{"compound": "Ge3S2Se4Sn3", "space_group": "P-3m1", "method": "DFT-r2SCAN", "theoretical density [g/cm^3]": 5.566, "mean nearest-neighbour (NN) spacing [Å]": 2.858, "a-axis lattice constant [Å]": 4.049, "cell length c [Å]": 20.04, "average distance from the Ge site to its 6 nearest neighbors [Å]": 2.783}
{"compound": "Ga2O3 (gallium oxide)", "space_group": "R3m", "method": "DFT-PBEsol", "V/N [A^3/atom]": 10.2, "measured": "Ga2O3 (C2/m): volume = 10.44 Å³/atom (273 K, diffraction)"}
{"compound": "Ga2In2S3Se", "space_group": "Cm", "method": "DFT (LDA)", "directionally averaged hole effective mass (harmonic mean) [m_0]": 0.269}
{"compound": "MgSSeZn", "space_group": "R3m", "system": "+3% equibiaxial strain in (10-10), other strain components zero", "method": "DFT (LDA)", "elastic strain energy [meV per atom]": 17.11, "direction-averaged in-plane stress σip (positive for tension) [GPa]": 3.891}
{"compound": "NbNiSi", "space_group": "I4/mmm", "method": "DFT-PBEsol", "electron-phonon resistivity at 300 K [uOhm cm]": 27.3}
{"compound": "BaSiO3 (barium metasilicate)", "space_group": "P2_12_12_1", "method": "DFT-PBEsol", "V/N [A^3/atom]": 15.8}
{"compound": "BaSrGe4P4", "space_group": "P2/m", "method": "PET-OMAD-S (machine-learned potential)", "remark": "doubtful: it includes the strain energy of another functional's geometry", "ΔEf [eV atom⁻¹]": -0.43}
{"compound": "SbP3", "space_group": "P1", "method": "DFT (LDA)", "density of states within about 0.4 eV of the Fermi energy [states/eV per atom]": 0.243}
{"compound": "AlBAsSb", "space_group": "Pmm2", "method": "BEEF-vdW", "remark": "without LO-TO splitting", "highest Γ-point phonon frequency [cm-1]": 545}
{"compound": "H2INa", "space_group": "P2_1/m", "method": "PBEsol+D3(BJ)", "lowest ω_opt(Γ) (< 0 if imaginary) [cm-1]": -192.5}
{"compound": "ClIPb", "space_group": "P3m1", "method": "AFQMC", "cohesive energy per atom [eV atom⁻¹]": 3.002}
{"compound": "Al4InP3Sb2", "space_group": "R3m", "method": "DFT-HSE06", "remark": "doubtful", "average electron effective mass [m_0]": 0.36}